compound & symmetry & system & lab value & method & remark & result \\
\hline
TaCu$_2$ & #191 & - & - & rSCAN & - & N(E) within ~0.2 eV of E$_F$ 0.316 states/eV per atom; Fermi velocity averaged over the Fermi surface 5.439 10⁵ m/s \\
HfZr$_2$Cu & #123 & +1.6% biaxial strain in the (001) plane & - & HSE & - & N(E) within ~0.2 eV of E$_F$ 0.677 states/eV per atom; Fermi velocity averaged over the Fermi surface 3.156 10⁵ m/s; ΔE vs. the undeformed cell 4.956 meV/atom; half-trace of the in-plane stress tensor (compression negative) 2.157 GPa \\
Ta$_3$In & #123 & +2.4% biaxial strain in the (100) plane, other dimensions held & - & HSE & - & N(E) within ~0.2 eV of E$_F$ 0.454 states/eV per atom; Fermi velocity averaged over the Fermi surface 4.215 10⁵ m/s; ΔE vs. the undeformed cell 23.31 meV/atom; half-trace of the in-plane stress tensor (compression negative) 7.807 GPa \\
LaCu$_2$Ga$_3$ & #191 & -0.8% biaxial strain in the (10-10) plane & - & r²SCAN+SOC & - & N(E) within ~0.2 eV of E$_F$ 0.285 states/eV per atom; ΔE vs. the undeformed cell 1.247 meV/atom; half-trace of the in-plane stress tensor (compression negative) -1.410 GPa \\
MnAu$_5$ & #189 & - & - & MS2 & - & N(E) within ~0.2 eV of E$_F$ 0.360 states/eV per atom; spin polarisation in the vicinity of the Fermi level -20.47 %; maximum local spin moment 4.196 μB \\
Au$_2$ZnGeTe$_4$ & #121 & - & - & r²SCAN & - & N(E) within ~0.2 eV of E$_F$ 0.144 states/eV per atom \\
TaNb$_7$ & #123 & - & - & r²SCAN & - & N(E) within ~0.2 eV of E$_F$ 1.462 states/eV per atom \\
Y$_3$SeP$_2$ & #71 & - & - & HSE & - & N(E) within ~0.2 eV of E$_F$ 0.214 states/eV per atom \\
Pt7Ni & Fm-3m & - & - & LAK & - & N(E) within ~0.2 eV of E$_F$ 1.040 states/eV per atom; spin polarisation in the vicinity of the Fermi level -51.60 %; maximum local spin moment 1.194 μB \\
MoCo$_2$B$_4$ & #71 & - & - & GGA-PBEsol & - & N(E) within ~0.2 eV of E$_F$ 0.264 states/eV per atom \\
VRu$_3$ & #194 & - & - & HSE & - & N(E) within ~0.2 eV of E$_F$ 0.942 states/eV per atom \\
Ti$_2$Sn & #194 & - & - & r²SCAN+SOC & doubtful & N(E) within ~0.2 eV of E$_F$ 0.439 states/eV per atom \\
CoAl7 & P2/m & - & - & WC & - & N(E) within ~0.2 eV of E$_F$ 0.457 states/eV per atom \\
NbMoSi & Fmmm & - & - & r²SCAN+SOC & - & N(E) within ~0.2 eV of E$_F$ 0.796 states/eV per atom \\
LiYTe$_2$ & #123 & - & - & LDA+SOC & - & N(E) within ~0.2 eV of E$_F$ 0.174 states/eV per atom; Fermi velocity averaged over the Fermi surface 2.752 10⁵ m/s \\
ReSeTe & P3m1 & - & - & HSE & - & N(E) within ~0.2 eV of E$_F$ 0.611 states/eV per atom; Fermi velocity averaged over the Fermi surface 4.265 10⁵ m/s \\
Sr$_2$Cr$_3$As$_2$O$_2$ & #119 & at 12 GPa & Sr2Cr3As2O2 (I4/mmm) at ambient pressure: ordered moment 3.34 μB (for Cr, neutron powder diffraction) & HISS & - & N(E) within ~0.2 eV of E$_F$ 0.168 states/eV per atom; spin polarisation in the vicinity of the Fermi level 0.80 %; maximum local spin moment 3.728 μB \\
Ge2Sn & I-4m2 & - & - & r²SCAN & - & N(E) within ~0.2 eV of E$_F$ 0.029 states/eV per atom \\
Ta$_2$Ru$_3$In & #123 & - & - & HISS+SOC & - & N(E) within ~0.2 eV of E$_F$ 0.449 states/eV per atom \\
Nb3CrC4 & Pm-3m & - & - & HSE & - & N(E) within ~0.2 eV of E$_F$ 0.253 states/eV per atom; spin polarisation in the vicinity of the Fermi level -18.97 %; maximum local spin moment 2.512 μB \\
SrMgCdN$_2$ & #107 & - & - & LDA & - & N(E) within ~0.2 eV of E$_F$ 0.060 states/eV per atom \\
ScMnPb & #194 & - & - & MS-PBEl & - & N(E) within ~0.2 eV of E$_F$ 0.959 states/eV per atom; spin polarisation in the vicinity of the Fermi level -51.95 %; maximum local spin moment 3.745 μB \\
Hf$_3$RhCu$_2$ & #123 & - & - & vdW-DF-cx & - & N(E) within ~0.2 eV of E$_F$ 1.080 states/eV per atom \\
Ta$_3$NbRh$_4$ & #139 & - & - & HSE & - & N(E) within ~0.2 eV of E$_F$ 0.614 states/eV per atom \\
Sn$_2$Pb$_5$Si & #156 & - & - & LDA & - & N(E) within ~0.2 eV of E$_F$ 0.251 states/eV per atom \\
BaSrPd$_2$Al$_4$ & #38 & - & - & r²SCAN & - & N(E) within ~0.2 eV of E$_F$ 0.407 states/eV per atom \\
Ca$_4$Mg & #87 & - & - & LDA & - & N(E) within ~0.2 eV of E$_F$ 1.229 states/eV per atom \\
TiFeCoSi & #216 & - & - & vdW-DF-cx & - & N(E) within ~0.2 eV of E$_F$ 0.518 states/eV per atom; Fermi velocity averaged over the Fermi surface 2.136 10⁵ m/s; spin polarisation in the vicinity of the Fermi level 92.70 %; maximum local spin moment 0.576 μB \\
HgCu$_4$ & #87 & - & - & HSE & - & N(E) within ~0.2 eV of E$_F$ 0.227 states/eV per atom \\
TaNb$_2$Mo$_5$ & #139 & -1.5% biaxial strain in the (001) plane & - & HSE12+SOC & - & N(E) within ~0.2 eV of E$_F$ 0.408 states/eV per atom; ΔE vs. the undeformed cell 12.08 meV/atom; half-trace of the in-plane stress tensor (compression negative) -8.174 GPa \\
Ru$_7$Rh$_2$ & #162 & - & - & r²SCAN & - & N(E) within ~0.2 eV of E$_F$ 0.978 states/eV per atom \\
Co$_4$NiAu & #123 & - & - & GGA-PBEsol & - & N(E) within ~0.2 eV of E$_F$ 0.996 states/eV per atom; spin polarisation in the vicinity of the Fermi level -65.71 %; Voigt–Reuss–Hill shear modulus 91.10 GPa; Young's modulus (Voigt–Reuss–Hill average) 239.6 GPa; elastic constant C$_{11}$ 381.0 GPa; elastic constant C$_{12}$ 108.5 GPa \\